DFT results

We ran GW (G0W0@r2SCAN) on beta-cristobalite-type GeO<sub>2</sub> [I-42d, no. 122] (+3% biaxial strain in the (001) plane, other dimensions held) and found that its calculated smallest direct gap is 7.043 eV. As measured, unstrained GeO2 (rutile, P42/mnm) has a band gap of 4.68 eV (10 K, optical absorption).
We ran PBEsol on Cu2HgPbS2Te2 [Fmm2] and found that its elastic Debye temperature is 163.9 K.
We ran TASK on ordered Mg<sub>0.25</sub>Cd<sub>0.75</sub>Se<sub>0.5</sub>Te<sub>0.5</sub> [Cmm2, no. 35] and found that its mean electron mass is 0.18 m_e.
We ran MACE-MPA-0 (machine-learned potential) on Ir<sub>2</sub>InCd [P4/mmm, no. 123] and found that its lowest optical phonon at the zone centre (negative if imaginary) is 92.85 cm⁻¹.